## Cr3Mn3O8 [P-1]
r²SCAN results
largest single-site spin moment (m_max): 4.440 μ_B

## MgMnTe2 [P3m1], with the lattice vectors of MgZnTe2
GGA-PBEsol results
nearest-neighbor distance averaged over all atoms: 2.680 Å
average distance from the Mn site to its 4 nearest neighbors: 2.673 Å

## BiSbSeTe2, sheet, +2% biaxial strain in its plane
HSEsol results
computed E_gap: 0.9 eV

## CoNi3Mn4O12 [C2/m]
r²SCAN results
magnetic moment: 0.1 Bohr magnetons per atom

## InGaAlSb3 [Imm2], [001] axis strained uniaxially by -0.5%
PET-MAD-S 1.6 (machine-learned potential) results
lowest zone-center optical phonon frequency (negative if imaginary): 47.04 cm-1

## Co3NiSi8 [Pmmm], uniaxial [100] strain of +4.5%, laterally clamped
GGA-PBE results
nearest-neighbor distance averaged over all atoms: 2.332 Å
shortest Ni nearest-neighbour distance: 2.375 Å
longest Ni–neighbour distance in the first coordination sphere: 2.386 Å

## double perovskite barium iron molybdate, at p = 6 GPa
LAK results
mean density of states in a window of roughly ±0.2 eV centred on E_F: 0.185 states/eV per atom
spin polarization around the Fermi energy: -100 %
largest single-site spin moment (m_max): 3.954 μ_B
lab value: Ba2FeMoO6 (Fm-3m): ordered moment 4.1 μB (for Fe, give or take 0.1, at 10 K, by neutron diffraction, on a powder)

## gadolinium indate [C2/m], with the lattice vectors of GdGaO3
GGA-PBE results
magnetic moment: 1.4 Bohr magnetons per atom

## Co2Ni3Si10 [Immm], [010] axis strained uniaxially by +2.4%
GGA-PBEsol results
mean density of states in a window of roughly ±0.4 eV centred on E_F: 0.174 states/eV per atom
strain energy: 3.446 meV/atom
uniaxial stress σ (positive in tension): 3.375 GPa

## CsRbHfI6 [F-43m]
GGA-PBEsol results
density ρ: 5.092 g/cm^3
nearest-neighbor distance averaged over all atoms: 3.098 Å
lattice parameter along the a axis: 11.47 Å
average distance from the Hf site to its 6 nearest neighbors: 2.824 Å

## Ta3Ga2 [P4/mbm]
GGA-PBE results
V/N: 17 Å³ per atom

## Cu2InGaSe4 [I-42m], [001] axis strained uniaxially by +0.75%
GGA-PBE results
mean transverse strain ε_trans: -0.288 %

## BaSrHf2O6 [P4/mmm]
MACE-MPA-0 (machine-learned potential) results
ΔE_f: -3.5 eV per atom

## vanadium(III) oxyfluoride [P21/c]
GGA-PBEsol results
mean density of states in a window of roughly ±0.4 eV centred on E_F: 0.361 states/eV per atom
spin polarization around the Fermi energy: 99.56 %
largest single-site spin moment (m_max): 1.907 μ_B

## Mg2SSe [P3m1]
GGA-PBE results
V/N: 25 Å³ per atom

## Ta4BC [I422]
r²SCAN results
V/N: 13 Å³ per atom